Calculated properties

At the DFT-PBEsol level, the indium gallium aluminum antimonide InGa3Al2Sb6 in P3m1, #156 shows a cell parameter a of 4.386 Å and a c lattice constant of 21.50 Å.

At the DFT-PBEsol level, InGaAsSb in P3m1 shows a cell parameter a of 4.298 Å and a c lattice constant of 7.087 Å.

According to DFT (LDA), Mn substituting for Nb in Nb in Im-3m (12.5% Mn) has a cell parameter a of 3.188 Å, a mean distance between the dopant and its 8 nearest neighbours of 2.761 Å and a change in cell volume per atom of -5.277 %.

According to DFT-PBE, a (110) film of AlAs (about 10 Å thick) has a cell parameter a of 4.054 Å, a b lattice parameter of 5.734 Å, an avg. NN distance r_NN of 2.464 Å and a vertical height h between the lowest and highest atoms of 8.557 Å.

According to DFT-PBEsol, Al substituting for Sn in MgZnSnO4 in Imma (1 in 4) has a cell parameter a of 5.998 Å, a b lattice parameter of 6.042 Å, a c lattice constant of 8.531 Å, a mean distance between the dopant and its 4 nearest neighbours of 1.821 Å and a change in cell volume per atom of -3.376 %.

At the DFT-r2SCAN level, A15 Ta3Ge shows a cell parameter a of 5.147 Å.

According to rev-vdW-DF2, a Bi substitutional on Te (Bi_Te) (next to 2 Mo and 1 V) in Mo3VS2Te6 in Pmm2, #25 (8.33% Bi) has a cell parameter a of 3.420 Å, a b lattice parameter of 14.03 Å, a c lattice constant of 5.893 Å, a mean distance between the dopant and its 3 nearest neighbours of 2.888 Å and a change in cell volume per atom of 0.337 %.

In the lab, Cr2F5 (C2/c) shows a = 7.753, b = 7.523, c = 7.448 Å (2 K, neutron powder diffraction, on the paper's own axes). At the DFT-r2SCAN level, the chromium fluoride Cr2F5 in C2/c, #15 shows a cell parameter a of 7.825 Å, a b lattice parameter of 7.414 Å and a c lattice constant of 7.115 Å.

Experimentally, Nb2N (P-31m) has a = 5.267, c = 4.988 Å (β). At the DFT-PBEsol level, β-Nb2N shows a cell parameter a of 5.266 Å and a c lattice constant of 4.946 Å.

At the DFT-PBEsol level, the tungsten iron cobalt antimonide WFeCo2Sb2 in Pmma, #51 shows a cell parameter a of 5.299 Å, a b lattice parameter of 4.317 Å and a c lattice constant of 7.524 Å.

When Ag3Sb (Pmm2) is measured, a = 3.008, b = 4.828, c = 5.214 Å (diffraction, on the paper's own axes). At the DFT-PBE level, dyscrasite (Ag3Sb) in Pmm2, #25 shows a cell parameter a of 3.254 Å, a b lattice parameter of 4.787 Å and a c lattice constant of 5.171 Å.

At the DFT-PBEsol level, InAlPAs in P3m1, #156 shows a cell parameter a of 4.062 Å, a c lattice constant of 6.722 Å, a density ρ of 4.282 g/cm3, an avg. NN distance r_NN of 2.472 Å and an average distance from P to its 4 nearest neighbors of 2.469 Å.

According to DFT-PBE, CuPt-ordered InGaP2 in R3m has a cell parameter a of 4.053 Å and a c lattice constant of 19.93 Å.

According to DFT-PBEsol, a 2D sheet of InSbSe3 has a cell parameter a of 3.960 Å, a b lattice parameter of 6.860 Å and a vertical height h between the lowest and highest atoms of 6.689 Å.

According to PBE+D3(BJ), V2O2ClBr in Pmm2 has a cell parameter a of 3.369 Å, a b lattice parameter of 3.757 Å, a c lattice constant of 8.016 Å, a density ρ of 4.079 g/cm3, an avg. NN distance r_NN of 2.108 Å and a mean interlayer d-spacing of 8.016 Å.

At the PBE+D3(BJ) level, the tantalum tungsten sulfide TaWS4 in P-3m1, #164 shows a cell parameter a of 3.227 Å and a c lattice constant of 24.08 Å.